tetragonal Ni$_{2}$Pt$_{2}$Fe$_{3}$Mn$_{3}$ in P4mm, tetragonal by TM → total magnetic moment per atom 1.9 μB per atom
tetragonal CuAsSe$_{4}$ in I4$_{1}$md, tetragonal by AM05 (remark: doubtful: it includes the strain energy of another functional's geometry) → heat of formation 0.2 eV per atom
trigonal PtNiO$_{4}$ in P$\bar{3}$m1, trigonal, -2% [0001] uniaxial strain by r²SCAN+rVV10 → unit-cell parameter a 2.968 Å, cell parameter along the c axis 24.64 Å, density 8.421 g cm⁻³, ⟨d$_{NN}$⟩ 1.958 Å, shortest center-to-vertex distance in the Pt coordination polyhedron 1.999 Å, first-shell Pt bond distance (max.) 2.000 Å
La3Tl4Sn2 in C2/m by PET-OMat-S (machine-learned potential) → heat of formation -0.5 eV per atom
C10H10Cl2CdN6O2 in P-1 by PET-OMat-S+D3(BJ) (machine-learned potential) → lowest zone-center optical phonon frequency (negative if imaginary) 35.85 cm^-1
orthorhombic Ge$_{2}$H$_{6}$O$_{2}$S in Cmcm, orthorhombic, -2.25% [010] uniaxial strain by HSE06+D3 → theoretical VBM–CBM gap 4.2 eV
Cd2TaN3 in C2/m by HSE06 (remark: doubtful) → hole effective mass (harmonic mean over directions) 0.659 m_e
Ba3SrZn3H14 in P31m by PBEsol → heat of formation -0.3 eV per atom
C10H6N2O4 in P-1, at 4.5 GPa by LDA (remark: doubtful: the cell isn't fully relaxed) → theoretical VBM–CBM gap 1.5 eV
monoclinic AlRbS$_{2}$ in C2/c, monoclinic by PBEsol (remark: without LO-TO splitting) → highest optical phonon frequency at Γ 522 cm^-1
tetragonal Ga$_{3}$PAs$_{2}$ in I$\bar{4}$m2, tetragonal, lattice fixed to that of In$_{3}$PAs$_{2}$ by PET-OMat-S (machine-learned potential) → bulk elastic modulus 17 GPa
trigonal CuYTe$_{2}$ in P$\bar{3}$m1, trigonal by PET-OMat-S+D3(BJ) (machine-learned potential) (remark: without LO-TO splitting) → highest optical phonon frequency at Γ 185 cm^-1
tetragonal Bi$_{2}$CdPb$_{2}$ in I4/mmm, tetragonal by vdW-DF3-opt1 → mean density of states in a window of roughly ±0.2 eV centred on E$_{F}$ 0.396 states/eV per atom
FeVP2O8F2 in P-1 by r²SCAN → volume per atom 12 Å^3/atom
monoclinic NiIr$_{7}$Ge$_{4}$ in C2/m, monoclinic by HSE06 → mean density of states in a window of roughly ±0.4 eV centred on E$_{F}$ 0.382 states/eV per atom
MgZn5Se4Te2 in P31m by r²SCAN → volume per atom 25 Å^3/atom
Hf2Zr2Se7Te in Cm, +1% uniaxial strain along [001] by r²SCAN+D3(BJ) → volume per atom 26 Å^3/atom
PbTiAs2O8 in P-3 by WC → theoretical min. direct gap 2.757 eV
orthorhombic MoCr$_{4}$Hf$_{2}$Ta in Pmmm, orthorhombic by MACE-MPA-0 (machine-learned potential) (remark: without LO-TO splitting) → highest optical phonon frequency at Γ 214 cm^-1
hexagonal MoCr$_{4}$N$_{3}$ in P6$_{3}$/mmc, hexagonal by PET-OMat-S (machine-learned potential) (remark: not the ground state) → lowest zone-center optical phonon frequency (negative if imaginary) -27.42 cm^-1
LaAsS4 in I41/a by r²SCAN → Debye temperature from elastic constants 273.0 K
Fe4STe3 in P4mm, +1.5% biaxial strain in the (001) plane by HSE06 → largest local magnetic moment (spin contribution) 2.961 μB
rhombohedral CsIF$_{6}$ in R$\bar{3}$m, rhombohedral by MN12-L (remark: doubtful) → average electron effective mass 1.81 m_e
tetragonal Ag$_{2}$NiPd$_{9}$ in P4/mmm, tetragonal, (001) biaxial strain, ε = -1% by r²SCAN (remark: doubtful) → volume per atom 15 Å^3/atom
orthorhombic MoTi$_{2}$N$_{3}$ in Immm, orthorhombic, under 12 GPa by r²SCAN → mean density of states in a window of roughly ±0.2 eV centred on E$_{F}$ 0.399 states/eV per atom
tetragonal CuAg$_{9}$ in P4/m, tetragonal by EAM (force field) → volume per atom 17 Å^3/atom
TiSn3S7Te in P3m1, +1.2% uniaxial strain along [11-20] by rev-vdW-DF2 → strain energy per atom 0.782 meV atom⁻¹, uniaxial stress (tension positive) 1.027 GPa
monoclinic Lu$_{5}$LaN$_{6}$ in C2/m, monoclinic by PBEsol → heat of formation -1.8 eV per atom
monoclinic C$_{2}$H$_{4}$N$_{2}$Te$_{2}$ in P2$_{1}$/c, monoclinic by r²SCAN+D3(BJ) → average electron effective mass 1.05 m_e
B2 AlPt in Pm$\bar{3}$m, cubic by PBEsol (remark: without LO-TO splitting) → highest optical phonon frequency at Γ 226 cm^-1
trigonal NbZrLaO$_{6}$ in P$\bar{3}$1c, trigonal by r²SCAN → modulus of rigidity (Hill average) 55.79 GPa, aggregate Young's modulus Y (VRH) 147.8 GPa, elastic constant C$_{11}$ 273.9 GPa, elastic constant C$_{12}$ 141.0 GPa, elastic constant C$_{13}$ 93.45 GPa
monoclinic C$_{9}$H$_{6}$CrO$_{3}$ in P2$_{1}$/m, monoclinic, under 1 GPa by r²SCAN+D3(BJ) → volume per atom 10 Å^3/atom; vs lab value: C9H6CrO3 (P21/m) at ambient pressure: volume 11.10 Å³/atom (100 K, diffraction)